- rock-salt ScN (Fm-3m): WC volume 11.1 Å³ per atom; vs measured: volume 10.94 Å³/atom (diffraction)